wurtzite MgTe (P63mc) by sX-LDA → calculated Eg^dir 3.063 eV [lab value: band gap 3.49 eV (β, wurtzite, direct)]
Ba4Y3LuO10 (#8), -2% biaxial strain in the (010) plane by hybrid DFT (HSE06) → calculated Eg^dir 4.040 eV
orthorhombic zinc silicon nitride, +1% biaxial strain in the (001) plane, other dimensions held by HISS → calculated Eg^dir 5.960 eV
RbLiWO4 (#82), -3.6% uniaxial strain along [001] by mBJ → calculated Eg^dir 6.599 eV
CsKNaSb (#164), -4.5% uniaxial strain along [11-20] by hybrid DFT (HSE06) → calculated Eg^dir 0.892 eV, ΔE vs. the undeformed cell 6.908 meV/atom, longitudinal stress in uniaxial tension (+) or compression (−) -1.190 GPa
MgCd2SeTe2 (#8), at 8 GPa by DD-r2SCANH → calculated Eg^dir 2.714 eV
zinc sulphide (#186), +1% uniaxial strain along [1-100], other dimensions held by CAM-B3LYP → calculated Eg^dir 5.926 eV [lab value: unstrained ZnS (sphalerite, F-43m): band gap 3.6 eV (at Γ)]
BeCu2GeS4 (#121) by hybrid DFT (HSE06) → calculated Eg^dir 1.798 eV, hole effective mass (harmonic mean over directions) 0.484 m_e
SnS (Cmc21), -4.5% biaxial strain in the (001) plane by MS0 → calculated Eg^dir 1.459 eV [lab value: unstrained SnS (orthorhombic, Pnma): smallest direct gap 1.3 eV (bulk)]
GeAsSe (Pnna), +0.75% uniaxial strain along [010] by r2SCAN+D3(BJ) → calculated Eg^dir 1.960 eV
InGa2N3 (#44), at 2.5 GPa by TM → calculated Eg^dir 0.722 eV
magnesium azide (#70) by DFT (PBEsol) → calculated Eg^dir 4.323 eV
InGa2AlAs4 (#25), +0.8% biaxial strain in the (100) plane by M08-HX → calculated Eg^dir 3.637 eV
Ga3AlP3Sb (#160) by HISS+SOC → calculated Eg^dir 0.786 eV, hole effective mass (harmonic mean over directions) 0.251 m_e
Cu2SiS2Se (#44) by PBEsol+D3(BJ) → calculated Eg^dir 0.343 eV
MgGeO3 (P21/m), +1.2% biaxial strain in the (001) plane by HISS → calculated Eg^dir 6.347 eV [lab value: unstrained MgGeO3 (Pbca): optical gap 5.68 eV (polycrystal, 295 K, diffuse reflectance)]
InGa5Sb6 (P3m1), -2% biaxial strain in the (10-10) plane by HSE12s → calculated Eg^dir 0.283 eV, ΔE vs. the undeformed cell 9.182 meV/atom, mean in-plane stress (negative in compression) -2.571 GPa
Sn2TiS2Se4 (P-3m1) by HSE06+D3(BJ) → calculated Eg^dir 0.826 eV
Ra3Sr3Se2O4 (#2) by LC-ωPBE → calculated Eg^dir 7.522 eV
SnPbGe4S2Te4 (#8), -1.5% biaxial strain in the (001) plane by MS0 → calculated Eg^dir 0.606 eV
B2NP (#156), at 16 GPa by hybrid DFT (HSE06) → calculated Eg^dir 2.013 eV
ordered In0.125Ga0.875P (#160) by DFT (r2SCAN) → calculated Eg^dir 1.543 eV
ordered GaP0.8Sb0.2 (#119) by r2SCAN0 → calculated Eg^dir 2.306 eV
Sc3GaAl2N6 (P3m1) by hybrid DFT (HSE06) → calculated Eg^dir 4.327 eV
β-cristobalite SiO2 (I-42d), +1.5% biaxial strain in the (100) plane by DD-RSH-CAM → calculated Eg^dir 10.99 eV [lab value: unstrained SiO2 (P42/mnm): optical gap 8.75 eV (single crystal, 290 K, optical absorption threshold)]
InGa2B2As5 (R3m), at 1.5 GPa by HISS+SOC → calculated Eg^dir 0.470 eV
ZrSSe (#186) by PBE0 → calculated Eg^dir 2.713 eV
MgCdZn2Te4 (#160) by DSH+SOC → calculated Eg^dir 2.119 eV
Sc4In3N7 (R3m), -4.5% uniaxial strain along [0001], other dimensions held by DD-r2SCANH → calculated Eg^dir 2.690 eV
Lu2S2Te (Immm) by revTPSS → calculated Eg^dir 2.194 eV
Ga2Al4N3As3 (#8) by HISS (remark: doubtful) → calculated Eg^dir 0.755 eV
NiAs-type magnesium selenide, -0.75% biaxial strain in the (0001) plane by DFT (LDA) → calculated Eg^dir 2.246 eV [lab value: unstrained MgSe (zinc blende, F-43m): band gap 4.05 eV (300 K)]